formula, symmetry, system, method, volume per atom [Å^3/atom], expt.
monoclinic ZnGeN2, "P21/c, no. 14", [100] axis strained uniaxially by -1%, PET-MAD-S 1.6 (machine-learned potential), 11.9, unstrained ZnGeN2 (Pna21): volume 11.40 Å³/atom (diffraction)
Ag3Al5, Amm2, +2.25% uniaxial strain along [001], EAM (force field), 16.8, -
tetragonal CuO, "P42/mmc, no. 131", +2.4% isotropic strain within the (001) plane, WC, 11.1, unstrained CuO (C2/c): volume 9.85 Å³/atom (diffraction)
monoclinic Mo3WS6Se2, "Cm, no. 8", +3% isotropic strain within the (100) plane, PBE+D3(BJ), 18.8, -
monoclinic BiAu2AsO8, "C2, no. 5", -, CHGNet 0.3.0 (machine-learned potential), 16.9, -
rhombohedral Ti3C2, "R3m, no. 160", +2% isotropic strain within the (0001) plane, PET-OMat-S (machine-learned potential), 12.6, -
trigonal Ga3InSe3S, "P3m1, no. 156", at 4.5 GPa, DFT-LDA, 21.7, -
orthorhombic Pb2Cs2Cl3IBr2, "Pmm2, no. 25", -, PET-MAD-S 1.6 (machine-learned potential), 40.6, -